Calculations on chalcopyrite ZnGeP2 [I-42d] with r2SCAN yield a lattice constant a of 5.447 Å, a lattice constant c of 10.73 Å, a density of 4.172 g/cm³, a mean distance to the nearest neighbour of 2.340 Å and a mean distance from Ge to its 4 nearest neighbours of 2.334 Å. Experimentally, it has a = 5.465 Å and a density of 4.04 g/cm³ (chalcopyrite, 298 K). Calculations on ScGaAl2N4 [Cmmm] (ε_biax = +2% in the (100) plane) with r2SCAN yield a lattice constant a of 5.909 Å, a lattice constant b of 8.592 Å, a lattice constant c of 3.062 Å, a density of 4.799 g/cm³, a mean distance to the nearest neighbour of 2.114 Å and a shortest distance from Al to its first shell of neighbours of 2.128 Å. Calculations on LuHfSbO6 [P312] with r2SCAN yield a lattice constant a of 5.315 Å, a lattice constant c of 4.727 Å, a density of 8.201 g/cm³ and a mean distance to the nearest neighbour of 2.033 Å. Calculations on CdSiP2 [I-42d] with r2SCAN yield a lattice constant a of 5.693 Å, a lattice constant c of 10.47 Å, a density of 3.962 g/cm³, a mean distance to the nearest neighbour of 2.332 Å, a shortest distance from Cd to its first shell of neighbours of 2.569 Å and a longest distance from Cd to its first shell of neighbours of 2.569 Å. Experiment gives CdSiP2 (I-42d) a = 5.68, c = 10.431 Å (chalcopyrite) and a density of 4 g/cm³ (chalcopyrite). With r2SCAN, we obtain for InGa2AlSb4 [I-4] a lattice constant a of 6.255 Å, a lattice constant c of 12.47 Å, a density of 5.228 g/cm³ and a mean distance to the nearest neighbour of 2.681 Å. Calculations on 2H delafossite AgAlO2 (ε_[0001] = +3%, uniaxial) with r2SCAN yield a lattice constant a of 2.868 Å, a lattice constant c of 12.63 Å, a density of 6.159 g/cm³, a mean distance to the nearest neighbour of 1.988 Å, a shortest distance from Al to its first shell of neighbours of 1.925 Å and a longest distance from Al to its first shell of neighbours of 1.925 Å. When unstrained AgAlO2 (P63/mmc) is measured, a = 2.896, c = 12.219 Å (structure determination). Calculations on HfTiSe2Te2 [P2/m] with rVV10 yield a lattice constant a of 6.544 Å, a lattice constant b of 3.773 Å, a lattice constant c of 6.596 Å, a density of 6.528 g/cm³, a mean distance to the nearest neighbour of 2.700 Å and a β of the conventional cell of 92.83 °. With PBEsol, we obtain for Ge2STe [Cm] a lattice constant a of 7.136 Å, a lattice constant b of 3.982 Å, a lattice constant c of 6.801 Å, a density of 5.552 g/cm³, a mean distance to the nearest neighbour of 2.590 Å and a β of the conventional cell of 109.3 °. Calculations on cubic Fe3O4 with r2SCAN yield a lattice constant a of 8.450 Å, a density of 5.097 g/cm³, a mean distance to the nearest neighbour of 1.962 Å, a shortest distance from Fe to its first shell of neighbours of 1.922 Å and a longest distance from Fe to its first shell of neighbours of 2.060 Å. In the lab, Fe3O4 (Fd-3m) shows a = 8.39 Å and a density of 5.18 g/cm³ (298 K). With r2SCAN, we obtain for InAlSb2 [P-4m2] a lattice constant a of 4.498 Å, a lattice constant c of 12.73 Å, a density of 4.968 g/cm³ and a mean distance to the nearest neighbour of 2.738 Å. With HSE06, we obtain for wurtzite BP [P6_3mc] a lattice constant a of 3.183 Å, a lattice constant c of 5.277 Å, a density of 2.997 g/cm³, a mean distance to the nearest neighbour of 1.954 Å, a shortest distance from P to its first shell of neighbours of 1.954 Å and a longest distance from P to its first shell of neighbours of 1.975 Å. Measurements on BP (sphalerite, F-43m) find a density of 2.97 g/cm³ (theoretical (X-ray) density). Calculations on ScZnRhO4 [Imma] (ε_biax = -0.75% in the (100) plane) with r2SCAN yield a lattice constant a of 6.170 Å, a lattice constant b of 6.110 Å, a lattice constant c of 8.343 Å, a density of 5.855 g/cm³, a mean distance to the nearest neighbour of 1.997 Å and a shortest distance from Rh to its first shell of neighbours of 2.065 Å. With r2SCAN, we obtain for AuAgIn3Sn [Pmm2] (at p = 3 GPa) a lattice constant a of 4.615 Å, a lattice constant b of 4.624 Å, a lattice constant c of 6.529 Å, a density of 9.152 g/cm³, a mean distance to the nearest neighbour of 2.825 Å and a shortest distance from Ag to its first shell of neighbours of 2.821 Å. With r2SCAN, we obtain for delta′-NbN [P6_3/mmc] (ε_biax = -0.5% in the (11-20) plane) a lattice constant a of 2.961 Å, a lattice constant c of 5.552 Å, a density of 8.389 g/cm³, a mean distance to the nearest neighbour of 2.201 Å, a shortest distance from N to its first shell of neighbours of 2.201 Å and a longest distance from N to its first shell of neighbours of 2.207 Å. Experimentally, unstrained NbN (hexagonal) has a density of 8.4 g/cm³. Experimentally, unstrained NbN (δ', anti-NiAs type, P63/mmc) has a = 2.968, c = 5.549 Å (298 K). With HSE06, we obtain for Cd3Hg2ZnS6 [P3m1] a lattice constant a of 4.116 Å, a lattice constant c of 20.22 Å, a density of 5.574 g/cm³ and a mean distance to the nearest neighbour of 2.502 Å. Calculations on In3Ga2P3As2 [Imm2] with HSE06 yield a lattice constant a of 4.099 Å, a lattice constant b of 4.099 Å, a lattice constant c of 29.21 Å, a density of 4.918 g/cm³, a mean distance to the nearest neighbour of 2.485 Å and a shortest distance from In to its first shell of neighbours of 2.541 Å. Calculations on Ca3Bi2 [P-3m1] with PBEsol yield a lattice constant a of 5.308 Å, a lattice constant c of 6.920 Å, a density of 5.292 g/cm³ and a mean distance to the nearest neighbour of 3.203 Å. With r2SCAN, we obtain for Na2YBiO4 [P2/m] (at p = 2.5 GPa) a lattice constant a of 5.804 Å, a lattice constant b of 3.427 Å, a lattice constant c of 5.976 Å, a density of 6.060 g/cm³, a mean distance to the nearest neighbour of 2.348 Å and a shortest distance from Bi to its first shell of neighbours of 2.378 Å. Calculations on InAl3Sb4 [P3m1] with HSE06 yield a lattice constant a of 4.414 Å, a lattice constant c of 14.55 Å, a density of 4.618 g/cm³, a mean distance to the nearest neighbour of 2.692 Å, a shortest distance from In to its first shell of neighbours of 2.767 Å and a longest distance from In to its first shell of neighbours of 2.827 Å. Calculations on ZrNiGe [P-62m] with r2SCAN yield a lattice constant a of 6.492 Å, a lattice constant c of 3.840 Å, a density of 7.909 g/cm³ and a mean distance to the nearest neighbour of 2.566 Å. Calculations on GaAl3P3Sb [Cm] (ε_[010] = -1%, uniaxial) with HSE06 yield a lattice constant a of 14.83 Å, a lattice constant b of 3.944 Å, a lattice constant c of 6.915 Å, a density of 3.389 g/cm³, a mean distance to the nearest neighbour of 2.404 Å and a shortest distance from Al to its first shell of neighbours of 2.359 Å. Calculations on MoW3O12 [Pm] (+0.8% biaxial strain in the (001) plane) with HSE06 yield a lattice constant a of 3.954 Å, a lattice constant b of 7.449 Å, a lattice constant c of 7.627 Å, a density of 6.206 g/cm³, a mean distance to the nearest neighbour of 1.779 Å and a strain normal to the (001) plane of -0.699 %. Calculations on LiTlCl2 [Cmcm] with r2SCAN yield a lattice constant a of 4.037 Å, a lattice constant b of 14.35 Å, a lattice constant c of 7.101 Å, a density of 4.558 g/cm³, a mean distance to the nearest neighbour of 2.579 Å and a shortest distance from Tl to its first shell of neighbours of 3.250 Å. Calculations on CuAu-ordered CuAlS2 with r2SCAN yield a lattice constant a of 3.707 Å, a lattice constant c of 5.322 Å, a density of 3.512 g/cm³ and a mean distance to the nearest neighbour of 2.276 Å. In the lab, CuAlS2 (chalcopyrite, I-42d) shows a density of 3.47 g/cm³.